DFT results

As2O12PY3 in C222 / HSE06 / density 2.691 g/cm³ / mean distance to the nearest neighbour 1.708 Å / lattice constant a 5.945 Å / lattice constant b 10.07 Å / lattice constant c 13.19 Å / mean distance from P to its 4 nearest neighbours 1.531 Å
Ca2InMg3Zn in P-1 / r²SCAN / density 3.075 g/cm³ / mean distance to the nearest neighbour 2.984 Å / lattice constant a 5.981 Å / lattice constant b 7.779 Å / lattice constant c 8.889 Å / mean distance from Zn to its 10 nearest neighbours 3.090 Å
ordered Zr0.8Ti0.2O in C2/m / r²SCAN / density 6.239 g/cm³ / mean distance to the nearest neighbour 2.171 Å / lattice constant a 9.898 Å / lattice constant b 4.427 Å / lattice constant c 6.261 Å / β of the conventional cell 107.0 °
HfNi4Si4TiZr in Imm2 / r²SCAN / density 7.395 g/cm³ / mean distance to the nearest neighbour 2.408 Å / lattice constant a 3.777 Å / lattice constant b 6.365 Å / lattice constant c 12.42 Å / mean distance from Hf to its 12 nearest neighbours 2.759 Å
AgBr2Cl6Cu3 in Cm / r2SCAN+D3(BJ) / density 4.024 g/cm³ / mean distance to the nearest neighbour 2.320 Å / lattice constant a 13.39 Å / lattice constant b 6.784 Å / lattice constant c 6.958 Å / β of the conventional cell 118.8 °
CdSnBiSb in I212121 / r²SCAN / density 6.387 g/cm³ / mean distance to the nearest neighbour 2.852 Å / lattice constant a 6.581 Å / lattice constant b 6.714 Å / lattice constant c 13.22 Å / mean distance from Bi to its 4 nearest neighbours 2.916 Å
ordered Sc4Se2.5S0.5 in Immm / r²SCAN / density 4.327 g/cm³ / mean distance to the nearest neighbour 2.620 Å / lattice constant a 7.498 Å / lattice constant b 7.584 Å / lattice constant c 10.62 Å / mean distance from S to its 6 nearest neighbours 2.571 Å
NbTa3W3 in Amm2 / r²SCAN / density 16.54 g/cm³ / mean distance to the nearest neighbour 2.778 Å / lattice constant a 4.558 Å / lattice constant b 4.559 Å / lattice constant c 22.94 Å / mean distance from Ta to its 14 nearest neighbours 3.004 Å
LaYBiSc3O9 in Cm / r²SCAN / density 5.957 g/cm³ / mean distance to the nearest neighbour 2.153 Å / lattice constant a 13.83 Å / lattice constant b 3.400 Å / lattice constant c 8.604 Å / β of the conventional cell 99.48 °
ScCo2Al in Pm-3m / r²SCAN / density 6.044 g/cm³ / mean distance to the nearest neighbour 2.511 Å / mean distance from Sc to its 8 nearest neighbours 2.627 Å
Co2Cu3Ni4Pt in C2 / r²SCAN / density 10.73 g/cm³ / mean distance to the nearest neighbour 2.469 Å / lattice constant a 4.390 Å / lattice constant b 12.62 Å / lattice constant c 4.391 Å / β of the conventional cell 110.1 °
chalcopyrite AgAlSe2 / HSE06 / density 4.914 g/cm³ / mean distance to the nearest neighbour 2.466 Å / lattice constant a 6.007 Å / lattice constant c 10.97 Å / mean distance from Se to its 4 nearest neighbours 2.535 Å; vs experiment: density = 5.07 g/cm³ (chalcopyrite, X-ray), a = 5.968 Å